Computed values

When CdHgZnS3 (P3m1, trigonal) is calculated with Stillinger-Weber (force field) (remark: without LO-TO splitting), the highest zone-center phonon is 444 cm-1. When HfTa (Cmmm, orthorhombic) is calculated with revPBE, the density of states within about 0.4 eV of the Fermi level is 1.569 states/eV per atom. When GeSc2Se2Te2 (Imm2, orthorhombic) (uniaxial strain ∥ [001]: -1.2%) is calculated with r²SCAN, the theoretical band gap is 0.68 eV. When tungsten disulfide (P63/mmc, hexagonal) (biaxial ε∥ = +1.5%, (0001) plane) is calculated with GFN1-xTB (tight binding), the energy relative to the unstrained cell is 5.535 meV/atom and the mean in-plane stress, positive in tension is 3.380 GPa. We ran RPBE on In2Al3P3As2 (R3m) (+0.8% biaxial strain in the (0001) plane) and found that its electron effective mass is 0.10 m_e. When SiGe (R-3m, rhombohedral) is calculated with PET-OMat-S (machine-learned potential), the volume is 22.0 Å³/atom. We ran vdW-DF-cx on YAlGe (Cmcm) (remark: doubtful: it includes the strain energy of another functional's geometry) and found that its formation energy is -0.73 eV/atom. When CaMnZn (P4/nmm) is calculated with PET-OMat-S (machine-learned potential), the shear modulus (Hill average) is 18.62 GPa, the Young's modulus (Hill average) is 47.24 GPa, the elastic constant C11 is 56.43 GPa, the elastic constant C12 is 17.88 GPa, the elastic constant C13 is 28.53 GPa and the elastic constant C33 is 43.97 GPa. We ran GGA-PBEsol on Ta2Nb2AsP3 (C2) (-2% uniaxial strain along [010]) and found that its longest distance from P to its first shell of neighbours is 2.553 Å and its mean transverse strain is 0.514 %. When TiSi2O6 (C222, orthorhombic) is calculated with GGA-PBEsol, the hole mass (harmonic mean over directions) is 2.142 m_e. Measurements on GaN (P63mc) at ambient pressure find a volume of 11.52 Å³/atom (diffraction). We ran PET-MAD-S 1.6 (machine-learned potential) on hexagonal gallium nitride (16 GPa) and found that its volume is 10.6 Å³/atom. When W3MoGe3Si5 (Cm) (+1.6% uniaxial strain along [001], other dimensions held) is calculated with CHGNet 0.3.0 (machine-learned potential), the energy relative to the unstrained cell is 1.218 meV/atom and the uniaxial stress, positive in tension is 1.663 GPa. As measured, unstrained ZrO2 (tetragonal, P42/nmc) has a band gap of 5.8 eV. When zirconia (P42/nmc, tetragonal) (biaxial ε∥ = -1.2%, (110) plane) is calculated with HSE06@PBE, the theoretical band gap is 6.01 eV. We ran GGA-PBE on In3AlNSb3 (Pmm2, orthorhombic) (biaxial ε∥ = -1%, (001) plane) and found that its longest distance from In to its first shell of neighbours is 2.825 Å and its strain normal to the (001) plane is 1.262 %. When Na3AuO2 (R-3c, rhombohedral) is calculated with MACE-MPA-0+D3(BJ) (machine-learned potential) (remark: without LO-TO splitting), the highest zone-center phonon is 551 cm-1. Experimentally, unstrained CaSO4 (Cmcm) has a volume of 12.73 Å³/atom (diffraction). We ran PET-OMAD-S (machine-learned potential) on anhydrite (calcium sulfate) (Cmcm, orthorhombic) (biaxial ε∥ = -0.5%, (100) plane) and found that its volume is 12.5 Å³/atom. We ran LDA on MgZn (P-6m2) (+0.75% biaxial strain in the (0001) plane) and found that its density of states within about 0.2 eV of the Fermi level is 0.299 states/eV per atom, its mean Fermi velocity is 11.16 10⁵ m/s, its energy relative to the unstrained cell is 0.591 meV/atom and its mean in-plane stress, positive in tension is 0.788 GPa. We ran CHGNet 0.3.0 (machine-learned potential) on elpasolite cesium silver bismuth chloride (biaxial ε∥ = -2.4%, (111) plane) and found that its energy relative to the unstrained cell is 2.055 meV/atom and its mean in-plane stress, positive in tension is -0.443 GPa. We ran r²SCAN on GaBNAs (P3m1, trigonal) (1.5 GPa) and found that its density of states within about 0.2 eV of the Fermi level is 0.181 states/eV per atom. As measured, unstrained SiS2 (bulk chain structure of edge-sharing tetrahedra, Ibam) has a highest zone-centre phonon of 630 cm⁻¹ (Raman). When orthorhombic silicon disulfide ((001) biaxial strain, ε∥ = +2.4%, ε⊥ = 0) is calculated with r2SCAN+D4 (remark: without LO-TO splitting), the highest zone-center phonon is 625 cm-1. When skutterudite cobalt triarsenide (Im-3, cubic) (under +1.5% shear between [001] and [110]) is calculated with MACE-MPA-0 (machine-learned potential), the energy relative to the unstrained cell is 0.797 meV/atom and the shear stress is 0.959 GPa. When SiSn (F-43m) is calculated with GFN1-xTB (tight binding), the transverse speed of sound in a polycrystal is 2.347 km/s and the elastic Debye temperature is 259.8 K. We ran r²SCAN on PdMn2O4 (Pbam, orthorhombic) and found that its largest spin moment on one atom is 4.440 μB. We ran r2SCAN+D3(BJ) on WMo2VS8 (Imm2, orthorhombic) (biaxial ε∥ = -2.4%, (010) plane) and found that its density of states within about 0.4 eV of the Fermi level is 0.236 states/eV per atom, its energy relative to the unstrained cell is 19.02 meV/atom and its mean in-plane stress, positive in tension is -7.439 GPa.